DFT results

We ran anisotropic Eliashberg theory in r2SCAN on Sc2Mo2C3 in C2/m (spin-orbit: if heavy) and found that its anisotropic Eliashberg Tc (r2SCAN, with any spin-orbit correction) is 0.0 K.

When Mg6SiO8 in Fm-3m is calculated with HSE06, the theoretical VBM–CBM gap is 6.83 eV.

We ran r2SCAN+rVV10 on the (013) surface of TlInGaI3 in P2_1/m and found that its surface energy γ is 0.21 J m-2.

When NaLuF4 (sodium lutetium fluoride) in P3 (temperature: 300) is calculated with r²SCAN, the LTC in the direction of easiest heat flow at 300 K from the phonon Boltzmann equation at the r2SCAN level is 2.65 W/(m K), the isotopically pure average lattice thermal conductivity at 300 K (r2SCAN, BTE) is 2.21 W/(m K), the 4ph scattering rate Γ_4ph normalised by the total rate for heat-carrying modes at 300 K (BTE with r2SCAN force constants) is 6.0 %, the mean free path above which phonons carry half of the heat at 300 K (Boltzmann transport, r²SCAN) is 24.2 nm, the r2SCAN-BTE κl ∥ a at 300 K is 1.99 W/(m K) and the BTE-calculated b-direction phonon thermal conductivity κph at 300 K in r2SCAN is 1.99 W/(m K).

When MoO3 (molybdic oxide) in R-3 (temperature: 900, bands: hse06, carriers: electrons, doping: 19) is calculated with phonons at Γ and the response to a field (r2SCAN), the static permittivity entered in the AMSET transport calculation is 14.9 and the effective polar optical phonon energy ħω_po is 77 meV.

Experimentally, Mg2C (cubic, Fm-3m) has a density of 2.503 g/cm³. We ran r²SCAN on Mg2C (dimagnesium carbide) in P4_2/mnm and found that its mass density is 2.24 g/cm^3, its E_compound − E_competing phases is 175 meV per atom, its cohesion energy is 3.50 eV/atom and its DOS(EF) is 0.10 per eV per atom.

When HfTiVO6 in P4_2nm is calculated with r2SCAN+U (remark: the magnetic order is undecided), the net magnetization is 0.11 μB/atom.

We ran r²SCAN on YCu3Be2 in P6/mmm and found that its modulus of elasticity in shear is 54 GPa and its Young's modulus is 141 GPa.

We ran AMSET without the carriers' screening of phonons (r2SCAN's bands fitted to HSE06's, with spin-orbit coupling) on BaHgSnP2 in Cc (temperature: 600, bands: hse06, carriers: holes, doping: 19) and found that its p-type Seebeck coefficient S (10¹⁹ cm⁻³, 600 K, AMSET) is 307 μV/K, its AMSET power factor S²σ at optimal hole doping at 600 K is 7.3 μW/(cm K²), its maximum p-type power factor along the best axis at 600 K from AMSET is 8.0 μW/(cm K²), its AMSET p-type PF_best/PF_worst at 600 K and the optimal doping for the best axis is 1.4 and its peak p-type ZT at 600 K with an assumed lattice thermal conductivity is 0.32.

When Be3SiAs2Te2 in I-42d is calculated with Boltzmann equation in r2SCAN+rVV10, the anisotropy factor κ_lat(max)/κ_lat(min) at T = 300 K from the BTE with the r2SCAN meta-GGA is 1.20, the lowest directional κL at 300 K (r2SCAN, phonon BTE) is 22.68 W/(m K), the average phonon linewidth-to-frequency ratio at 300 K from the Boltzmann transport equation with r2SCAN is 0.22 % and the direction-averaged lattice thermal conductivity κL at 300 K from dispersion-corrected r2SCAN is 25.7 W/(m K).

Experiment gives Cu2WO4 (P1) a volume of 12.58 Å³/atom (diffraction). We ran PBEsol on Cu2WO4 in Fd-3m and found that its atomic volume is 11.3 A^3/atom.

When Tm3S2 in R-3m is calculated with r²SCAN (remark: 4f moments left out), the largest site-resolved magnetic moment is 0.12 μ_B, the magnetisation μ0M is 0.08 T, the spin polarization ratio at the Fermi energy (absolute value) is 39 % and the E(lowest non-FM order) − E(FM) is 9 meV per magnetic atom.

When the (011) surface of Sr6CoAl2Ta3O18 in Immm (no spin) is calculated with r2SCAN+rVV10, the VBM depth below vacuum is 5.14 eV.

When Co2V2O7 (cobalt pyrovanadate) in P-1 is calculated with r2SCAN+U, the theoretical VBM–CBM gap is 1.84 eV.

We ran r²SCAN on KNaAu4 in F-43m (wavelength: 633, thickness: 10) and found that its lowest plasma energy Ep over electric-field directions is 5.18 eV, its second-largest principal plasma energy ħω_p as a fraction of the largest is 1, its optical reflectance for 633 nm light is 74 %, its quasi-static Q_LSPR (−ε1/ε2) at 633 nm is 1.75, its lightness L* is 76 and its a* (+ red, − green) is 22.

We ran r²SCAN on Li3Mn4FeNi3CuGe4 in P-43m and found that its mass density is 6.85 g/cm^3, its E_compound − E_competing phases is 62 meV per atom, its cohesion energy is 3.73 eV/atom and its DOS(EF) is 0.30 per eV per atom.

When Hg2Be9Te9 in P3m1 is calculated with r²SCAN, the mass density is 5.59 g/cm^3, the E_compound − E_competing phases is 39 meV per atom and the cohesion energy is 3.16 eV/atom.

We ran r²SCAN on CaMgSn3O8 in P6_3mc and found that its atomic volume is 13.3 A^3/atom.

When NaAgGaAlO4 in Pc is calculated with r2SCAN+rVV10, the atomic volume is 12.8 A^3/atom.

When zincblende silver(I) iodide (gap: HSE06) is calculated with r2SCAN with the gap of HSE06, with independent particles, the thickness for OD 3 at 193 nm is 83 nm, the optical constant n of the film at a wavelength of 193 nm is 2.71 and the film extinction coefficient at 193 nm is 1.23.

We ran PBE0, of the electrons alone, at long wavelengths on fluorite-type radium fluoride and found that its linear birefringence is 0.000 and its refr. index is 1.492.

When ZrNb2WO4(AsO4)4 in P4 is calculated with r²SCAN, the net magnetization is 0.00 μB/atom.

When Cu4ZnFeGe2S8 in Amm2 is calculated with HSE06, the theoretical VBM–CBM gap is 1.87 eV.

We ran r²SCAN on AgCu2PSe4 in I-4 and found that its atomic volume is 21.9 A^3/atom.

When ScVCrSn in F-43m is calculated with r2SCAN, at 300 K with vibrations, the phonon-corrected volume V at 300 K from the r2SCAN meta-GGA is 18.35 A^3/atom.

We ran r2SCAN+rVV10 on Mg2Pd3O8 in C2/m and found that its atomic volume is 11.2 A^3/atom.

We ran HSE06 with spin-orbit coupling where it matters, at 300 K on ZnAlAsSe in P3m1 and found that its HSE06 electron DOS mass is 0.16 mₑ.

When Mo4S7 in Pm is calculated with r2SCAN+rVV10, the E_f is -0.89 eV/atom.

When the (112) surface of TaW3 in Immm is calculated with r²SCAN, the E_vac − EF is 4.77 eV.

When TiCu3Al in Cmcm is calculated with r²SCAN, the rms electron velocity at the Fermi level is 4.23 10⁵ m/s, the plasma frequency ωp along a is 3.64 eV, the plasma frequency ωp along b is 3.76 eV and the ωp,c is 4.31 eV.

We ran r²SCAN on Ho2PdGe6 in Amm2 (remark: 4f moments left out) and found that its net magnetization is 0.00 μB/atom.

We ran r²SCAN on BaLa2NbN4F in I4/mcm and found that its modulus of elasticity in shear is 64 GPa and its Young's modulus is 163 GPa.